Computed values

DFT-PBE run on thallium gold arsenide (TlAuAs2) [P4/mmm, No. 123] finished: volume = 23.8 Å³/atom
PBE+D3(BJ) run on tungsten vanadium sulfide (WVS4) [P-6m2, No. 187] finished: volume = 16.9 Å³/atom
GFN1-xTB (tight binding) run on ZrSi3C2Ge2 [Cmm2, No. 35], P = 5 GPa finished: volume = 16.2 Å³/atom
DFT-PBE run on GaBP2 [P-4m2, No. 115], (001)-plane biaxial strain: -2% finished: volume = 15.4 Å³/atom
PET-OMat-S (machine-learned potential) run on cubic potassium chromium trifluoride finished: volume = 15.2 Å³/atom; vs experiment: KCrF3 (I4/mcm): volume = 14.69 Å³/atom (diffraction)
CHGNet 0.3.0 (machine-learned potential) run on A15 Mo3Al [Pm-3n] finished: volume = 15.5 Å³/atom
DFT-PBEsol run on delta-TiH2 [Fm-3m], -0.75% biaxial strain in the (110) plane finished: volume = 7.0 Å³/atom; vs experiment: unstrained TiH2 (Fm-3m): volume = 7.42 Å³/atom (diffraction)
DFT-PBE run on tantalum vanadium nitride (TaV3N4) [R-3m, No. 166] finished: volume = 9.3 Å³/atom
EAM (force field) run on PtAg [P-6m2], +2.25% uniaxial strain along [0001] finished: volume = 15.7 Å³/atom
rev-vdW-DF2 run on cadmium scandium tin oxide (CdSc2SnO6) [P-3m1, No. 164] finished: volume = 13.1 Å³/atom
MACE-MPA-0+D3(BJ) (machine-learned potential) run on lithium silver chloride (Li2AgCl3) [Immm, No. 71], (100)-plane biaxial strain: +1.6% finished: volume = 18.5 Å³/atom
EAM (force field) run on hcp silver, (0001)-plane biaxial strain: -2% finished: volume = 16.8 Å³/atom; vs experiment: unstrained Ag (P63/mmc): volume = 17.81 Å³/atom (diffraction)
DFT-PBE run on sodium yttrium oxide [R-3m, No. 166] finished: volume = 14.1 Å³/atom; vs experiment: NaYO2 (C2/c): volume = 13.62 Å³/atom (diffraction)
PET-OMat-S (machine-learned potential) run on Zr5CN4 [C2/m, No. 12] finished: volume = 12.3 Å³/atom
rev-vdW-DF2 run on h-boron nitride finished: volume = 8.9 Å³/atom; vs experiment: volume = 9.04 Å³/atom (diffraction)
vdW-DF-cx run on indium gallium arsenide (InGaAs2) [P3m1, No. 156] finished: volume = 26.4 Å³/atom